Zr2TiGaC (Cmcm); HSE06; N(E) within ~0.4 eV of EF 0.541 states/eV per atom; ΔE_mix vs. Cmcm Ti3GaC and Cmcm Zr3GaC 55.20 meV atom⁻¹
In3GaP4 (I212121), neutral P vacancy (next to 2 Ga and 2 In), 32-atom cell; HSE06; calculated maximum bandgap in the neighbourhood of the Fermi energy 0.605 eV; calculated energy separation between the highest filled and lowest empty states 0.000 eV; vs experiment: In0.75Ga0.25P (P63mc): band gap 1.6 eV (nanostructure, 10 K, photoluminescence assigned to band-to-band emission)